Computed values

PET-OMat-S (machine-learned potential) predicts that Li2IrO3 [C2/m] (remark: without LO-TO splitting) has a maximum zone-center phonon frequency (no LO-TO splitting) of 859 cm⁻¹. Measurements on Li2IrO3 (orthorhombic hyperhoneycomb, Fddd) find a highest zone-centre phonon of 661 cm⁻¹ (single crystal, 300 K, polarized Raman).
PBE+U predicts that BaGd2O5Pd [P4/mbm, No. 127] has a maximum site-projected spin moment of 6.840 μB.